Computed values

Q: What does HSE06 give for CsAlTe2 [Immm] (at 4 GPa)?
A: The atomic volume is 34 A^3/atom.

Q: What does PBEsol give for the Sc-Ru-Pd compound Sc₄Ru₃Pd [I4/mmm, #139]?
A: The density of electronic states g(E) within roughly 0.4 eV on either side of the Fermi level is 0.578 states/eV per atom.

Task: estimate the PET-OMAD-S (machine-learned potential) result for NaScTe2 [P63/mmc].
Answer: elastic tensor component C44 11.40 GPa, Voigt-Reuss-Hill Poisson ratio ν_VRH 0.293, polycrystalline longitudinal sound velocity 3.481 km s⁻¹, polycrystalline transverse sound velocity 1.884 km s⁻¹ and Debye temperature from elastic wave velocities 205.1 K

Q: What does PBEsol give for Ta2O5 [Pmmn] (+1% uniaxial strain along [100], other dimensions held)?
A: The mean nearest-neighbour (NN) spacing is 1.941 Å, the minimum first-shell distance around Ta is 1.909 Å and the longest Ta bond length in the first coordination shell is 2.195 Å.

Q: What does optPBE-vdW give for InAl₂B₂Sb₄P [Imm2, #44] (at the lattice parameters of InAl₂B₂Sb₄As)?
A: The direction-averaged hole mass m_h (harmonic mean) is 0.147 m0.

Q: What does GLLB-SC give for Sr₂Ca₂SiGe [Imma, #74] (biaxial ε_∥ = +1.5%, (001) plane)?
A: The electron effective mass is 0.37 m0.

Task: estimate the rVV10 result for ordered Si₀.₅Sn₀.₅ [P3m1, #156].
Answer: direction-averaged hole mass m_h (harmonic mean) 0.085 m0

Task: estimate the RPA@r²SCAN result for HfTiSi (hafnium titanium silicide) [P4/nmm, #129].
Answer: enthalpy of formation -0.7 eV atom⁻¹

Task: estimate the PBEsol result for the Fe-Rh-Pd compound FeRhPd₂ [P4/mmm, #123] (++− spin pattern).
Answer: density of electronic states g(E) within roughly 0.4 eV on either side of the Fermi level 1.125 states/eV per atom, spin polarisation in the vicinity of the Fermi level -1.17 % and maximum local spin moment 3.111 μ_B

Task: estimate the r²SCAN+D3(BJ) result for C₆Al₂Cl₁₀N₂S₄ [P-1, #2] (remark: doubtful).
Answer: electron effective mass 2.12 m0

Task: estimate the r2SCAN result for Hg₃PbS₂Se₂ [Cmm2, #35].
Answer: density 7.443 g cm⁻³, mean nearest-neighbour (NN) spacing 2.617 Å, lattice parameter a 8.571 Å, lattice parameter b 9.751 Å, c-axis length 5.504 Å and average distance from the Pb site to its 4 nearest neighbors 2.875 Å

Q: What does HSE06 give for LiNbO3-type MgTiO₃ (uniaxial strain ε = +2.25% along [1-100])?
A: The calculated minimum vertical band gap is 5.315 eV, the direction-averaged hole mass m_h (harmonic mean) is 2.044 m0, the strain energy is 3.967 meV/atom and the tension-positive uniaxial stress is 5.457 GPa.
Measurements on unstrained MgTiO3 (geikielite, R-3) find a band gap of 3.7 eV.

Q: What does LAK give for AgAlSiTe4 [I-4] (+1.6% uniaxial strain along [001])?
A: The electron effective mass is 0.56 m0.

Task: estimate the PBEsol result for ordered Hf₀.₁₂₅Zr₀.₈₇₅ [Immm, #71].
Answer: enthalpy of formation 0.0 eV atom⁻¹

Task: estimate the PBEsol result for BaSrLaTaO₆ [Cm, #8].
Answer: median optical excitation energy 7.771 eV

Task: estimate the PBEsol result for alpha-AgGaO₂ (biaxial ε_∥ = +2.25%, (0001) plane).
Answer: atomic volume 12 A^3/atom
Experiment gives unstrained AgGaO2 (Pna21) a volume of 13.59 Å³/atom (293 K, diffraction).

Task: estimate the HSE06 result for Ti₅C₂N₃ [Immm, #71] (biaxial ε_∥ = -1.5%, (001) plane).
Answer: density of electronic states g(E) within roughly 0.2 eV on either side of the Fermi level 0.281 states/eV per atom, strain energy 8.944 meV/atom and mean in-plane stress (negative in compression) -10.26 GPa

Task: estimate the r2SCAN result for β-MoGe₂ (biaxial ε_∥ = +2.4%, (100) plane).
Answer: density of electronic states g(E) within roughly 0.2 eV on either side of the Fermi level 0.230 states/eV per atom, ⟨v_F⟩ 3.960 10⁵ m/s, strain energy 19.23 meV/atom and mean in-plane stress (negative in compression) 8.109 GPa

Q: What does SCAN give for NaTi2Cl6 [P-31m]?
A: The maximum local spin moment is 1.267 μ_B.

Task: estimate the PBEsol result for ZrGa2F8 [C2/m] (on the lattice of TiGa2F8).
Answer: calculated VBM–CBM gap 4.1 eV

Q: What does PBEsol give for Sr₂Fe₃O₅ (strontium iron oxide) [Cmmm, #65] (ferromagnetic order)?
A: The atomic volume is 13 A^3/atom.

Q: What does r2SCAN give for BaBi₂HfO₆ (barium bismuth hafnium oxide) [R3, #146] (strained +2.25% in shear between [0001] and [1-100])?
A: The calculated minimum vertical band gap is 3.412 eV.

Task: estimate the r2SCAN result for Fe7Ni2 [P-3m1] (+2.4% biaxial strain in the (0001) plane).
Answer: atomic volume 12 A^3/atom

Task: estimate the HISS result for the Sr-Cd compound SrCd₅ [F-43m, #216].
Answer: density of electronic states g(E) within roughly 0.2 eV on either side of the Fermi level 0.383 states/eV per atom, elastic tensor component C11 26.62 GPa, elastic tensor component C12 44.68 GPa and elastic tensor component C44 9.17 GPa

Q: What does PBEsol give for the Sr-Ga compound SrGa₂ [P6/mmm, #191] (uniaxially strained by +4.5% along [1-100], zero transverse strain) (remark: without LO-TO splitting)?
A: The highest-frequency Γ mode without LO–TO splitting is 211 cm-1.

Q: What does PBEsol give for Tl₅AgO₂Te [P4/mmm, #123]?
A: The atomic volume is 28 A^3/atom.

Q: What does HSEsol give for Mg₃Zn₃Se₅Te [P3m1, #156]?
A: The calculated VBM–CBM gap is 1.7 eV.

Q: What does r²SCAN+rVV10 give for SnZnTe₂ (tin zinc telluride) [P6₃mc, #186]?
A: The enthalpy of formation is -0.3 eV atom⁻¹.

Q: What does r2SCAN give for Rb₂InBiCl₆ (rubidium indium bismuth chloride) [R3, #146]?
A: The direction-averaged hole mass m_h (harmonic mean) is 0.349 m0.

Task: estimate the rSCAN result for PtInSi (platinum indium silicide) [P4/nmm, #129].
Answer: density of electronic states g(E) within roughly 0.2 eV on either side of the Fermi level 0.297 states/eV per atom

Task: estimate the r2SCAN result for delta-WN [P-6m2, #187].
Answer: atomic volume 10 A^3/atom
In the lab, it shows a volume of 10.23 Å³/atom (diffraction).

Task: estimate the r2SCAN result for the Sc-Ag-In compound Sc₃Ag₂In [P4/mmm, #123].
Answer: density 6.186 g cm⁻³, mean nearest-neighbour (NN) spacing 2.973 Å, lattice parameter a 3.449 Å, c-axis length 10.50 Å and average distance from the Ag site to its 8 nearest neighbors 2.962 Å